At the DFT (r2SCAN) level, ScMgPdIn in F-43m shows an elastic shear modulus of 36 GPa and a Young modulus of 95 GPa.
At the DFT (r2SCAN) level, In3AgRbCsTe6 in #15 shows an elastic shear modulus of 8 GPa and a Young modulus of 21 GPa.
According to DFT (r2SCAN), Al12Zn12ScLi4 in #217 has an elastic shear modulus of 48 GPa and a Young modulus of 119 GPa.
According to r2SCAN+U+rVV10, V2O5 in #11 (NSP calculation) has an elastic shear modulus of 34.5 GPa and a Young modulus of 86.5 GPa.
At the DFT (r2SCAN) level, SiC in #173 shows an elastic shear modulus of 169 GPa and a Young modulus of 402 GPa. Measurements on SiC (phase not stated) find a shear modulus of 169 GPa (296 K, listed among synthetic fibers). Measurements on SiC (α, P63mc) find a Young's modulus of 483 GPa (single crystal, whisker, vendor data).
According to r2SCAN+U, MoZnO2 in #131 has an elastic shear modulus of 37 GPa and a Young modulus of 101 GPa.
At the DFT (r2SCAN) level, Ba(IO3)2·H2O in #2 shows an elastic shear modulus of 15 GPa and a Young modulus of 40 GPa.
At the r2SCAN+rVV10 level, La2Bi12O14(TeO3)4TeSe2 in Fmm2 shows an elastic shear modulus of 30 GPa and a Young modulus of 77 GPa.
At the r2SCAN+rVV10 level, Rb2GeCl6 in #225 shows an elastic shear modulus of 10 GPa and a Young modulus of 26 GPa.
At the r2SCAN+U level, CrF2 in P21/c shows an elastic shear modulus of 21 GPa and a Young modulus of 58 GPa.
According to DFT (r2SCAN), ordered Sn0.5Si0.5Te in #8 has an elastic shear modulus of 24 GPa and a Young modulus of 58 GPa.
At the DFT (r2SCAN) level, NiAs-type MnSe in P63/mmc shows an elastic shear modulus of 33 GPa and a Young modulus of 86 GPa.
At the r2SCAN+rVV10 level, LiSiBS4 in #82 shows an elastic shear modulus of 29 GPa and a Young modulus of 73 GPa.
At the DFT (r2SCAN) level, Al2TiO5 in Pnma shows an elastic shear modulus of 104 GPa and a Young modulus of 267 GPa. Measurements on Al2TiO5 (Cmcm) find a Young's modulus of 17 GPa (ceramic).
According to DFT (r2SCAN), WTiZnO6 in #4 has an elastic shear modulus of 36 GPa and a Young modulus of 95 GPa.
According to DFT (r2SCAN), Cs4Sr4As3O12B in #146 has an elastic shear modulus of 12 GPa and a Young modulus of 32 GPa.
At the DFT (r2SCAN) level, VCsSe2 in #2 shows an elastic shear modulus of 7 GPa and a Young modulus of 17 GPa.
According to DFT (r2SCAN), BaO in #194 has an elastic shear modulus of 15 GPa and a Young modulus of 41 GPa. Measurements on BaO (Fm-3m) find a shear modulus of 35.4 GPa.
At the r2SCAN+rVV10 level, Li2RbI2Br in #115 shows an elastic shear modulus of 8 GPa and a Young modulus of 21 GPa.
According to DFT (r2SCAN), Y3MgAs3Te in I-43m has an elastic shear modulus of 46 GPa and a Young modulus of 114 GPa.
According to r2SCAN+U, V3Mn2F10 in #12 has an elastic shear modulus of 20 GPa and a Young modulus of 52 GPa.
According to DFT (r2SCAN), Sn6GeAs7 in #148 has an elastic shear modulus of 45 GPa and a Young modulus of 112 GPa.
At the DFT (r2SCAN) level, HfTa4Ru in P4mm shows an elastic shear modulus of 84 GPa and a Young modulus of 221 GPa.
According to r2SCAN+rVV10, Mo2HfO8 in #148 has an elastic shear modulus of 16 GPa and a Young modulus of 32 GPa.
According to DFT (r2SCAN), Sn3HfO8 in #65 has an elastic shear modulus of 100 GPa and a Young modulus of 259 GPa.
At the DFT (r2SCAN) level, TiNb3 in P2/m shows an elastic shear modulus of 34 GPa and a Young modulus of 96 GPa. As measured, Ti0.25Nb0.75 (alloy, Im-3m) has a Young's modulus of 104 GPa (298 K, dynamic impact).
According to DFT (r2SCAN), TiAgBaSbO6 in #216 has an elastic shear modulus of 106 GPa and a Young modulus of 267 GPa.
At the r2SCAN+U level, FeCsO2 in #122 shows an elastic shear modulus of 22 GPa and a Young modulus of 59 GPa.
At the DFT (r2SCAN) level, BeSiS3 in #53 shows an elastic shear modulus of 20 GPa and a Young modulus of 53 GPa.
At the DFT (r2SCAN) level, AlCrVGe in #216 shows an elastic shear modulus of 29 GPa and a Young modulus of 80 GPa.
At the DFT (r2SCAN) level, VBiO4 in #30 shows an elastic shear modulus of 25 GPa and a Young modulus of 66 GPa.
At the DFT (r2SCAN) level, Mg3SiB4 in P-6m2 shows an elastic shear modulus of 82 GPa and a Young modulus of 201 GPa.